formula  symmetry  system  functional  remark  result  observed
HfSe  -  (112̄0)-oriented slab, slab thickness of about 9 Å  DFT (LDA)  -  electron work function 3.9 eV  -
triclinic Ga₅SbP₃As  P1, No. 1  -  DFT (PBE)  -  formation energy from the elements -0.3 eV per atom  -
monoclinic MoReS₄  Cm, No. 8  2D form, number of layers: 1  PBE+D3(BJ)  -  mean nearest-neighbour (NN) spacing 2.391 angstrom; thickness d from the bottommost to the topmost atom 3.306 angstrom; lattice parameter a 3.100 angstrom; cell length b 5.490 angstrom  -
monteponite (CdO)  -  (001) face, 14.1 Å thick film  DFT (LDA)  -  E_surf 0.9 J m-2  CdO (Fm-3m): mean surface energy = 0.5 J/m² (rough surface enthalpy from heat of dissolution of powder, heat of solution calorimetry)
rhombohedral CdHgSSe  R3m, No. 160  -  HSEsol  -  calculated bandgap 0.7 eV  -
(010)-oriented orthorhombic ordered W₀.₅Mo₀.₅ surface  Cmmm, No. 65  6.8 Å thick film  DFT (PBE)  -  E_surf 3.1 J m-2  -
tetragonal ordered Sn₀.₂₅Si₀.₇₅  I4̄2d, No. 122  -  GFN1-xTB (tight binding)  doubtful: the cell and its end members may not have kept one structure  mixing energy relative to Sn and Si in the I41/amd structure -29.17 meV/atom  -
BiSb₃Se₄Te₂  -  2D form  DFT (PBEsol)  -  ionization potential 5.6 eV  -
(001)-oriented monoclinic NiFe surface  C2/m, No. 12  17.0 Å thick film  DFT (r2SCAN)  doubtful: it includes the strain energy of another functional's geometry  E_surf 2.5 J m-2  -
monoclinic ordered Hf₀.₅Zr₀.₅O₂  P2₁/m, No. 11  -  HSE06@PBE  -  calculated bandgap 6.3 eV  -
(010)-oriented orthorhombic BaCl₂ surface  Pnma, No. 62  9.3 Å thick film  PBE+D3(BJ)  -  CBM depth below vacuum 1.6 eV  -
cubic IrO₂  Pa3̄, No. 205  -  DFT (PBEsol)  -  electronic DOS in a window of about ±0.4 eV centered on the Fermi energy 0.614 states/eV per atom  -
GaBiSb₆Se₄Te₈  -  2D form  DFT (PBEsol)  doubtful  ionization potential 5.0 eV  -
orthorhombic Cs₂Se₃  Cmc2₁, No. 36  -  revPBE  -  effective mass of electrons 0.56 mₑ  -
triclinic GeCSi₁₀  P1, No. 1  -  HSE03  -  calculated maximum bandgap in the neighbourhood of the Fermi energy 0.428 eV; calculated energy gap between occupied and unoccupied states 0.428 eV  -
(010)-oriented monoclinic PtNiGeSi surface  P2₁/m, No. 11  5.4 Å thick film  DFT (PBE)  -  mean nearest-neighbour (NN) spacing 2.328 angstrom; slab thickness between the outermost nuclei 3.709 angstrom; shortest nearest-neighbor distance 2.239 angstrom  -
(110)-oriented rock-salt SnSe surface  -  4.2 Å thick film  DFT (PBE)  -  CBM depth below vacuum 3.5 eV  SnSe (orthorhombic (GeS-type, Pnma)): electron affinity = 4.03 eV ((100) face, photoemission plus optical absorption)
monoclinic B₁₂P₆As₃BiSb₂  Pm, No. 6  point defect V_B× (site 7 of 9), 24-atom supercell, elemental reference states  DFT (r2SCAN)  -  defect formation energy 0.8 eV  -
rhombohedral ZnCdHfSnO₆  R3, No. 146  -  DFT (PBE)  doubtful: it includes the strain energy of another functional's geometry  mixing energy relative to Zn₂HfSnO₆ and Cd₂HfSnO₆ in the R3 structure 14.30 meV/atom  -
monoclinic TaNbO₅  Pm, No. 6  point defect V_Nb×, 28-atom simulation cell  optB88-vdW  doubtful: the moment doesn't fit the electron count, so bands are partly filled on this k-mesh  M_tot per cell 0.555 μ_B; maximum local spin moment 0.325 μ_B  -
ThCr2Si2-type BaRu₂As₂  -  point defect Ge_As, site fraction 1/10  DFT (PBE)  -  substitutional energy 0.6 eV  -
rhombohedral ordered Sc₀.₅Al₀.₅N  R3̄m, No. 166  point defect Al_Sc×, 28-atom supercell, elemental reference states  SevenNet-0 (machine-learned potential)  -  defect formation energy 1.7 eV  -
BaSrNBr  R3m  -  PBE0  -  calculated maximum bandgap in the neighbourhood of the Fermi energy 3.244 eV; calculated energy gap between occupied and unoccupied states 3.244 eV  -
monoclinic MoSSe  Cm, No. 8  -  DFT (LDA)  -  effective mass of electrons 0.64 mₑ  -